{"formula": "tetragonal SiCO4", "sg": "P4/nbm", "xc": "MACE-MPA-0 (machine-learned potential)", "remark": "without LO-TO splitting", "highest zone-center phonon [cm-1]": 1052}
{"formula": "rutile niobium dioxide", "sg": "P42/mnm", "xc": "r²SCAN", "remark": "without LO-TO splitting", "highest zone-center phonon [cm-1]": 649}
{"formula": "tetragonal InGa2P3", "sg": "I-4m2", "xc": "GGA-PBEsol", "remark": "without LO-TO splitting", "highest zone-center phonon [cm-1]": 357}
{"formula": "GeBiSbTe4", "case": "sheet, -1% biaxial strain in its plane", "xc": "PET-OMAD-S (machine-learned potential)", "remark": "without LO-TO splitting", "highest zone-center phonon [cm-1]": 180}
{"formula": "SnSSe", "case": "sheet, ε_biax = +3% in plane", "xc": "PET-OMAD-S (machine-learned potential)", "remark": "without LO-TO splitting", "highest zone-center phonon [cm-1]": 302}
{"formula": "rhombohedral Al2PSb", "sg": "R3m", "case": "at 2 GPa", "xc": "r²SCAN", "remark": "without LO-TO splitting", "highest zone-center phonon [cm-1]": 433}
{"formula": "NaCl-type cadmium selenide", "case": "uniaxial strain ∥ [111]: +3.6%", "xc": "PET-OMat-S (machine-learned potential)", "remark": "without LO-TO splitting", "highest zone-center phonon [cm-1]": 76, "measured": "unstrained CdSe (P63mc): zone-centre TO phonon 20.6 meV (300 K)"}
{"formula": "tetragonal YSc2InN4", "sg": "I-4m2", "xc": "MACE-MPA-0 (machine-learned potential)", "remark": "without LO-TO splitting", "highest zone-center phonon [cm-1]": 491}
{"formula": "tetragonal Ni3In4", "sg": "I4/mmm", "xc": "PET-OMat-S (machine-learned potential)", "remark": "without LO-TO splitting", "highest zone-center phonon [cm-1]": 163}
{"formula": "rocksalt barium oxide", "case": "at 1 GPa", "xc": "rigid-ion Morse (force field)", "remark": "without LO-TO splitting", "highest zone-center phonon [cm-1]": 282, "measured": "BaO (Fm-3m) at ambient pressure: highest zone-centre phonon 146 cm⁻¹ (infrared TO mode)"}
{"formula": "GeSi11C2", "sg": "R3m", "xc": "PET-OMat-S (machine-learned potential)", "remark": "without LO-TO splitting", "highest zone-center phonon [cm-1]": 728}
{"formula": "cubic sodium iodide", "sg": "Fm-3m", "xc": "PBE+D3(BJ)", "remark": "without LO-TO splitting", "highest zone-center phonon [cm-1]": 128, "measured": "NaI (Fm-3m): highest zone-centre phonon 115 cm⁻¹ (film, far-infrared transmission)"}
{"formula": "delta-tungsten mononitride", "case": "uniaxial strain ∥ [1-100]: +0.8%", "xc": "SevenNet-0 (machine-learned potential)", "remark": "without LO-TO splitting", "highest zone-center phonon [cm-1]": 309}
{"formula": "hexagonal TaW2MoS8", "sg": "P-6m2", "xc": "GFN1-xTB (tight binding)", "remark": "without LO-TO splitting", "highest zone-center phonon [cm-1]": 443}
{"formula": "zinc-blende CdS", "sg": "F-43m", "xc": "r²SCAN", "remark": "without LO-TO splitting", "highest zone-center phonon [cm-1]": 229, "measured": "CdS (F-43m): highest zone-centre phonon 246 cm⁻¹ (film, 4.1 nm, 100 K, in situ resonant Raman)"}
{"formula": "cubic Ba2ZrTiO6", "sg": "Fm-3m", "case": "under biaxial strain of +0.8% in the (110) plane", "xc": "GGA-PBEsol", "remark": "without LO-TO splitting", "highest zone-center phonon [cm-1]": 768}